HSE06 gives a (010)-oriented surface of YAu<sub>6</sub>Al in #12 (thickness t = 6.5 Å) an E<sub>vac</sub> − E<sub>F</sub> of 4.44 eV.

HSE06+D3 gives a sheet of Ga2TeSe in P63mc (1 layer) a computed smallest direct gap of 2.086 eV and a harmonic mean of the directional hole effective masses of 0.201 mₑ. In experiments on GaTe0.5Se0.5 (alloy, monoclinic, C2/m), the band gap is 1.8 eV (nanostructure, photoluminescence).

PET-OMat-S (machine-learned potential) gives Ti<sub>6</sub>C<sub>3</sub>N<sub>2</sub> in #12 a B<sub>0</sub> of 209 GPa.

LDA predicts that a tantalum-for-vanadium substitution (site 1 of 3) in TiV<sub>3</sub>O<sub>8</sub> in #1 (substitution level 1/9) has an electronic density of states near the Fermi level (within about 0.4 eV) of 0.399 states/eV per atom, a spin polarization ratio near the Fermi energy of 85.73 %, a total spin magnetic moment of the cell of 9 μB and a maximum site-projected spin moment of 1.215 μB.